DFT-HSE06 run on monoclinic Y₆PtSe₂S₃ (C2/m, no. 12) finished: computed energy band gap = 0.0 eV
r2SCAN+rVV10 run on tetragonal Ba₂Ag₃AuSb₄ (P4̄m2, no. 115) finished: barium electric field gradient (Vzz) = 1.39 ×10²¹ V/m², asymmetry parameter η of the Ba EFG tensor = 0.18, absolute value of the nuclear quadrupole coupling constant of barium = 7.94 MHz, position of the highest-frequency peak in the barium NQR spectrum = 3.99 MHz
DFT-r2SCAN run on tetragonal AuZnAl₄ (P4/mmm, no. 123) (remark: metallic, and in good metals electrons carry most of the heat) finished: Pugh's ratio B/G = 1.94, longitudinal elastic wave velocity (vl) = 5.37 km s⁻¹, shear wave velocity = 2.97 km s⁻¹, average sound velocity = 3.30 km s⁻¹, TD = 378 K, κph,min = 0.93 W/m-K
DFT-r2SCAN run on SrRuO3 (C2/m) finished: Pugh's ratio B/G = 1.90, longitudinal elastic wave velocity (vl) = 6.05 km s⁻¹, shear wave velocity = 3.37 km s⁻¹, average sound velocity = 3.75 km s⁻¹, TD = 477 K, κph,min = 1.3 W/m-K [measured: SrRuO3 (Pnma): longitudinal speed of sound = 6.312 km/s (polycrystal, 295 K, experimental column of Table IV), transverse speed of sound = 3.083 km/s (polycrystal, 295 K, experimental column of Table IV); SrRuO3 (orthorhombic distorted perovskite, Pnma): Debye temperature = 368 K (ceramic, calorimetric, thermal relaxation calorimetry)]
DFT-r2SCAN run on triclinic Ag₇IrF₁₂ (P1̄, no. 2) finished: elastic constant C11 = 59.6 GPa, elastic constant C12 = 42.2 GPa, elastic constant C13 = 35.7 GPa, elastic constant C22 = 56.5 GPa, elastic constant C23 = 43.2 GPa, elastic constant C33 = 58.0 GPa
r2SCAN+rVV10 run on triclinic K₃Os(SO₂)(CN)₄·H₂O (P1̄, no. 2) finished: elastic constant C11 = 49.7 GPa, elastic constant C12 = 22.4 GPa, elastic constant C13 = 26.3 GPa, elastic constant C22 = 47.9 GPa, elastic constant C23 = 21.2 GPa, elastic constant C33 = 47.7 GPa
DFT-r2SCAN run on PtAg2Au (R-3m) finished: D(EF) with spin-orbit interaction = 0.34 per eV per atom
DFT-r2SCAN run on orthorhombic U₂Ir₃Si₅ (Ibam, no. 72) finished: U-projected spin moment magnitude from a calculation with spin-orbit coupling = 2.03 μB
DFT-r2SCAN run on tetragonal Ba₂ZnAl₄Si₃ (P4̄m2, no. 115) finished: partial DOS of Ba 5d states at EF per eV and Ba atom = 0.27, partial DOS of Zn 3d states at EF per eV and Zn atom = 0.007, partial DOS of Al 3p states at EF per eV and Al atom = 0.21, partial DOS of Si 3p states at EF per eV and Si atom = 0.11
r2SCAN+U run on tetragonal BaLa₂Mn₂O₇ (I4/mmm, no. 139) finished: ħω_p (intraband, unscreened) = 2.23 eV, minimum Drude plasma frequency over polarization directions = 0.27 eV, energy of the lowest plasmon mode = 11.69 eV, solar absorptance of an opaque sample = 76 %, visible transmittance T_vis at a film thickness of 10 nm = 84 %, hyperbolic bandwidth = 0.63 eV
DFT-r2SCAN run on K3BaCu7S6 (C2/m) finished: barium electric field gradient (Vzz) = -1.14 ×10²¹ V/m², asymmetry parameter η of the Ba EFG tensor = 0.50, absolute value of the nuclear quadrupole coupling constant of barium = 6.50 MHz, position of the highest-frequency peak in the barium NQR spectrum = 3.38 MHz
r2SCAN+rVV10 run on orthorhombic RbAgPuS₃ (Cmcm, no. 63) finished: average volume per atom = 25 Å³/atom